DFT results

AuZnGa in F4̄3m by DFT-LDA -> lowest optical phonon at the zone centre (negative if imaginary) 151.0 cm⁻¹
TiTaNbRu3 in Amm2, -2.4% biaxial strain in the (010) plane by DFT (PBEsol) -> volume 14.7 Å³ per atom
Hf2CrN3 in P-3m1, +1.5% biaxial strain in the (0001) plane by PBE+rVV10L -> density of states within about 0.2 eV of the Fermi level 0.336 states/eV per atom, spin polarisation near the Fermi level -13.79 %, largest spin moment on one atom 1.878 μB, energy relative to the unstrained cell 6.588 meV/atom, mean in-plane stress, positive in tension 6.779 GPa
RbZn₄As₃ in P4/mmm, +1.5% biaxial strain in the (001) plane by DFT (r2SCAN) -> energy relative to the unstrained cell 3.090 meV/atom, mean in-plane stress, positive in tension 1.440 GPa
SrAg₂ in Fd3̄m by DFT (PBE) -> volume 25.0 Å³ per atom [experiment: SrAg2 (Imma): volume = 25.57 Å³/atom (diffraction)]
Sc2LuAlO6 in P-6m2, at 6 GPa by PET-MAD-S 1.6 (machine-learned potential) -> volume 11.5 Å³ per atom
RuGe in Pm3̄m by PET-OMat-S (machine-learned potential) -> longitudinal speed of sound in a polycrystal 5.298 km/s, transverse speed of sound in a polycrystal 2.542 km/s, elastic Debye temperature 353.2 K
tetragonal YOCl, +3.38% shear strain between [001] and [100] by PET-MAD-S 1.6 (machine-learned potential) -> energy relative to the unstrained cell 1.999 meV/atom, shear stress 1.109 GPa